{"formula": "CoPt3Fe4", "sg": "C2/m", "xc": "DFT (r2SCAN)", "cell volume per atom [Å3/atom]": 13}
{"formula": "ScSe3", "sg": "Cmcm, no. 63", "case": "+2.4% [010] uniaxial strain", "xc": "r²SCAN+D3(BJ)", "cell volume per atom [Å3/atom]": 21}
{"formula": "CuAs2O6", "sg": "P-1, no. 2", "xc": "SevenNet-l3i5 (machine-learned potential)", "cell volume per atom [Å3/atom]": 15}
{"formula": "wurtzite zinc(II) sulfide", "sg": "P6_3mc, no. 186", "case": "starting prototype: wurtzite", "xc": "PBEsol+D3(BJ)", "cell volume per atom [Å3/atom]": 19, "measured": "volume = 19.81 Å³/atom (diffraction)"}
{"formula": "Zr3PdNiCuAl3", "sg": "P-6, no. 174", "xc": "MACE-MPA-0 (machine-learned potential)", "cell volume per atom [Å3/atom]": 17}
{"formula": "tetragonal strontium tin oxide", "case": "-1.2% [110] uniaxial strain", "xc": "DFT (PBEsol)", "cell volume per atom [Å3/atom]": 13, "measured": "unstrained SrSnO3 (Pnma): volume = 13.13 Å³/atom (diffraction)"}
{"formula": "Ir3Fe3Cu2", "sg": "Cmmm, no. 65", "case": "(001) plane strained biaxially by -2.4%", "xc": "DFT (PBEsol)", "cell volume per atom [Å3/atom]": 12}
{"formula": "TiSiC2", "sg": "P6_3mc, no. 186", "xc": "DFT (PBEsol)", "cell volume per atom [Å3/atom]": 12}
{"formula": "K2CuAuCl6", "sg": "I4/mmm, no. 139", "case": "(001) plane strained biaxially by +1.5%", "xc": "SevenNet-0 (machine-learned potential)", "cell volume per atom [Å3/atom]": 28}
{"formula": "IrCo4Ni2", "sg": "R3m", "case": "-2% biaxial strain in the (0001) plane", "xc": "PET-OMat-S (machine-learned potential)", "cell volume per atom [Å3/atom]": 11}
{"formula": "caesium manganese bromide", "sg": "P6_3/mmc, no. 194", "case": "(0001) plane strained biaxially by +2%", "xc": "BEEF-vdW", "remark": "not the ground state", "cell volume per atom [Å3/atom]": 37, "measured": "unstrained CsMnBr3 (P63/mmc): volume = 32.76 Å³/atom (diffraction)"}
{"formula": "Mo3Co3Cu", "sg": "R3m, no. 160", "case": "4 GPa", "xc": "DFT (PBEsol)", "cell volume per atom [Å3/atom]": 13}